crystal  space group  lab value  method  result
alpha-nickel(II) molybdate  C2/m, monoclinic  a = 9.592, b = 8.755, c = 7.655 Å (powder, X-ray diffraction, on the paper's own axes)  HSE  a-axis lattice constant 9.600 Å; unit-cell parameter b 8.782 Å; c-axis length 7.642 Å; lattice parameter β (conventional cell) 114.0 deg
KNaAsH  P3m1  -  GGA-PBEsol  a-axis lattice constant 5.079 Å; c-axis length 4.286 Å; density ρ 2.394 g/cm3; average nearest-neighbour interatomic distance 2.267 Å; average nearest-neighbor distance for arsenic atoms 1.570 Å